Formula, Symmetry, System, Theory, Remark, Result, measured
KRbSe2O8F2, P1, -1% biaxial strain in the (010) plane, DFT-HSE06, -, calculated energy band gap 5.69 eV, -
CoNb2Ru5, Pmmm, -, DFT-r2SCAN, -, atomic volume 14.1 Å³ per atom, -
Cu4Zn2SiGeS8, C2, +2% uniaxial strain along [010], DFT-r2SCAN, -, hole eff. mass (directional harmonic avg.) 0.713 m₀; energy difference ΔE with respect to the unstrained lattice 1.472 meV per atom; stress along the uniaxial loading direction (positive for tension) 1.337 GPa, -
LiNbRu2, Fm-3m, fixed NbRu2Zn cell, DFT-PBEsol, -, bulk modulus 169 GPa, -
H3PO4 (phosphoric acid), Cm, -, r2SCAN+D4, -, atomic volume 8.7 Å³ per atom, "H3PO4 (P212121): volume 8.01 Å³/atom (295 K, diffraction)"
Sb8Se5STe6, Cm, +3% uniaxial strain along [100], r2SCAN+D3(BJ), -, maximum first-shell Se–neighbour separation r_max 2.915 Å; mean transverse normal strain -0.396 %, -
C16H12N8S2, P-1, -, MACE-MPA-0+D3(BJ) (machine-learned potential), -, ΔHf -0.03 eV per atom, -
Nb3SbO8F4, Pmm2, -, DFT-PBEsol, doubtful, effective mass of electrons 0.61 m₀, -
CaNi5Se6, C2/m, -, PET-OMat-S (machine-learned potential), -, ΔHf -0.41 eV per atom, -
C3Sc4, I-43d, -, DFT-r2SCAN, -, atomic volume 13.4 Å³ per atom, -
MnSe4TeZn4, I-4, -, PET-OMat-S (machine-learned potential), -, lowest optical phonon frequency at Γ (imaginary shown as negative) 63.15 cm^-1, -
MoNb2Se8Ta, Pmm2, -, SCAN, -, density of states N(E) averaged over approximately EF ± 0.4 eV 0.581 states/eV per atom, -